Hg5SSe4 (R3m), -2% uniaxial strain along [0001]
functional: PET-MAD-S 1.6 (machine-learned potential)
volume: 28.8 Å³ per atom

Co2WReO8 (P2)
functional: SevenNet-l3i5 (machine-learned potential)
remark: without LO-TO splitting
highest zone-center phonon frequency: 769 cm⁻¹

Bi2SSeTe (R3m), ordered, space group R3m, 50% unlike pairs
functional: PBE+D3(BJ)
energy relative to the R3m order with 100% unlike pairs: 3.747 meV/atom

alpha-quartz germanium dioxide, uniaxially strained by +1.5% along [11-20], zero transverse strain
functional: DFT-HSE06
theoretical smallest direct gap: 5.122 eV
lab value: unstrained GeO2 (hexagonal, quartz type, P3121): band gap 6.6 eV

MnNiBAs (Pm), at 6 GPa
functional: DFT-PBEsol
volume: 10.8 Å³ per atom

NaMgBO3 (C2/c)
functional: DFT-PBEsol
volume: 10.0 Å³ per atom
lab value: volume 10.02 Å³/atom (295 K, diffraction)

CaCu5-type YCo5, (0001) in-plane biaxial strain of -1.5%
functional: RPBE
density of states within about 0.2 eV of the Fermi level: 1.453 states/eV per atom
spin polarisation near the Fermi level: -77.45 %
largest spin moment on one atom: 1.560 μB
lab value: unstrained YCo5 (P6/mmm): ordered moment 1.72 μB (for Co, polarized neutron diffraction)

LiInO2 (P4/mmm)
functional: rev-vdW-DF2
density of states within about 0.2 eV of the Fermi level: 0.096 states/eV per atom
elastic constant C11: 268.8 GPa
elastic constant C12: 133.9 GPa
elastic constant C13: 20.45 GPa
elastic constant C33: 333.2 GPa
elastic constant C44: -10.64 GPa